First-principles data

Q: What does r²SCAN+SOC give for Sc substituting for Y in Mg3Y2Cu (R-3m) (1 in 8)?
A: The density of states within about 0.4 eV of the Fermi level is 0.837 states/eV per atom.

Task: estimate the r2SCAN result for the point defect Inᵢ⁰ in rhombohedral InLi₂RbCl₆ (R3̄) (30-atom supercell).
Answer: net spin moment of the cell 1 μB and largest spin moment on one atom 0.365 μB

Q: What does optB88-vdW give for Hf$_6$ZrTi$_2$(10$\bar{1}$0) surface (No. 191) (8.4-Å-thick slab)?
A: The density of states within about 0.2 eV of the Fermi level is 1.194 states/eV per atom.

Q: What does PBEsol give for a neutral La-on-Ba antisite (12-fold site) in Ba3LaFe2O9 (P-3m1) (30-atom cell)?
A: The spin polarisation near the Fermi level is -71.99 %, the net spin moment of the cell is 9.022 μB and the largest spin moment on one atom is 1.833 μB.

Task: estimate the PET-OMat-S (machine-learned potential) result for a neutral Si vacancy (site 3 of 7) in Sn5Si7 (Pmm2) (24-atom cell, Sn-rich).
Answer: formation energy 2.32 eV

Task: estimate the r²SCAN-L result for the point defect $\mathrm{Ti_{Hf}}$ in ScHfPt$_4$In$_2$ (No. 187) (sublattice concentration 1/4) (remark: doubtful: it includes the strain energy of another functional's geometry).
Answer: substitution energy 0.92 eV

Task: estimate the PBEsol result for Ga substituting for Cu (site 1 of 2) in Cu3Al (Pmmn) (1 in 24).
Answer: substitution energy 0.05 eV

Q: What does PBEsol give for CdGa$_2$Se$_2$Te$_2$ (No. 1)?
A: The shear modulus (Hill average) is 18.22 GPa, the Young's modulus (Hill average) is 46.08 GPa and the Poisson's ratio (Hill average) is 0.264.

Task: estimate the HSE06 result for ordered In$_{0.25}$Al$_{0.75}$P(010) surface (No. 8) (7.9-Å-thick slab).
Answer: mean distance to the nearest neighbour 2.350 Å, distance between the film's outermost nuclei 6.521 Å and shortest distance between two atoms 2.300 Å

Task: estimate the PBEsol result for NiHfAs$_2$(001) surface (No. 62) (19.4-Å-thick slab).
Answer: work function 4.70 eV

Task: estimate the LDA result for LiGeBiTe$_3$ (No. 156).
Answer: theoretical smallest direct gap 0.938 eV

Task: estimate the PBEsol result for the point defect $\mathrm{Au_{Zn}}$ in Ti$_2$ZnSb$_3$ (No. 115) (sublattice concentration 1/4).
Answer: substitution energy 0.05 eV

Q: What does r2SCAN give for the point defect $\mathrm{Ge_{As}}$ in CuGa$_3$As$_2$Se$_2$ (No. 115) (sublattice concentration 1/8)?
A: The theoretical widest gap near the Fermi level is 0.391 eV and the theoretical gap between filled and empty levels is 0.000 eV.

Q: What does r2SCAN give for Sc$_{13}$Ag$_{13}$S$_2$O$_{24}$ (No. 148) (pair arrangement: intermediate)?
A: The interaction energy of the pair (negative for attraction) is 1.729 eV.

Task: estimate the HISS result for a substitutional vanadium impurity at the Cr site (site 2 of 4) in Ta$_3$WCr$_8$ (No. 156) (sublattice concentration 1/24).
Answer: density of states within about 0.4 eV of the Fermi level 0.522 states/eV per atom

Task: estimate the PBEsol+U result for ilmenite-type CoTiO$_3$.
Answer: theoretical band gap 2.56 eV
In the lab, it shows a band gap of 2.28 eV.

Task: estimate the WC result for CuMoO$_4$-III (remark: not the ground state; doubtful: the run may have ended in a false, metastable or unconverged electronic or spin state).
Answer: largest spin moment on one atom 0.000 μB

Q: What does PBEsol give for a sheet of SnAt2 (P63mc) (1 layer)?
A: The electron effective mass is 0.18 m_e.

Task: estimate the r²SCAN+rVV10 result for the point defect $\mathrm{Co_{Mo}}^{0}$ in TaMoCo$_5$Al (No. 38) (32-site supercell) (remark: doubtful).
Answer: largest spin moment on one atom 2.025 μB

Q: What does r2SCAN give for Fe substituting for Ir (next to 6 Al, 4 Ir, 2 Ru and 2 Ti) in Ti2Ru3Ir3Al4 (Imm2) (1 in 6)?
A: The density of states within about 0.4 eV of the Fermi level is 0.349 states/eV per atom.

Task: estimate the r2SCAN result for the point defect $\mathrm{v_{Se}}^{0}$ in a sheet of PtSe$_2$Br$_2$ (20-site supercell) (remark: doubtful).
Answer: ionization potential 6.38 eV

Q: What does PBEsol give for the point defect Ti_Ag× in tetragonal AgTi₂ZrN (P4/mmm) (30-atom supercell, referenced to the pure elements)?
A: The formation energy is 0.36 eV.

Q: What does SevenNet-l3i5 (machine-learned potential) give for the point defect $\mathrm{Al_{Ru}}^{0}$ (8-fold site) in Ru$_3$PtAl$_4$ (No. 166) (32-atom cell, μ$_i$ = μ$_i$(pure element))?
A: The formation energy is 0.30 eV.

Q: What does PBEsol+DMFT give for Co$_2$WSi$_2$ (No. 69)?
A: The largest lasting moment of a d shell in the paramagnet is 0.145 μB, the largest instantaneous moment of a d shell is 1.328 μB and the mass enhancement of the quasiparticles is 1.220.

Q: What does PBEsol give for the point defect $\mathrm{Au_{Ni}}^{0}$ (site 2 of 3) in Ni$_3$Au$_3$InSn$_5$ (No. 156) (36-atom cell, μ$_i$ = μ$_i$(pure element))?
A: The formation energy is 0.54 eV.

Q: What does optB88-vdW give for La$_5$PSe$_4$(001) surface (No. 139) (15.0-Å-thick slab)?
A: The work function is 2.55 eV.

Task: estimate the r2SCAN result for MgSc$_2$N(11$\bar{2}$0) surface (No. 194) (8.0-Å-thick slab).
Answer: surface energy 1.38 J/m2

Q: What does HSE06 give for the point defect $\mathrm{Bi_{Te}}$ (next to 1 Ag and 2 In) in AgIn$_4$AlTe$_8$ (No. 111) (sublattice concentration 1/16) (remark: doubtful: a missing or small moment may come from starting with too little spin, or none)?
A: The theoretical gap between filled and empty levels is 0.000 eV, the net spin moment of the cell is 0.000 μB and the largest spin moment on one atom is 0.000 μB.

Task: estimate the PBEsol result for SrAuAg(11$\bar{2}$0) surface (No. 187) (11.8-Å-thick slab).
Answer: surface energy 0.84 J/m2

Q: What does LDA give for Rh$_3$Pt(110) surface (No. 123) (7.6-Å-thick slab) (remark: doubtful: it includes the strain energy of another functional's geometry)?
A: The surface energy is 2.91 J/m2.

Q: What does DD-RSH-CAM give for S_O in rhombohedral KZn₂BO₃Br₂ (R32, no. 155) (1 out of 12)?
A: The theoretical widest gap near the Fermi level is 7.053 eV and the theoretical gap between filled and empty levels is 7.053 eV.
When undoped KZn2BO3Br2 (R32) is measured, the optical gap is 6.01 eV (UV absorption edge).

Task: estimate the r2SCAN result for the point defect $\mathrm{Pb_{Al}}$ (site 2 of 2) in ordered Ga$_{0.75}$Al$_{0.25}$As (No. 160) (sublattice concentration 1/6) (remark: doubtful).
Answer: net spin moment of the cell 0.368 μB and largest spin moment on one atom 0.038 μB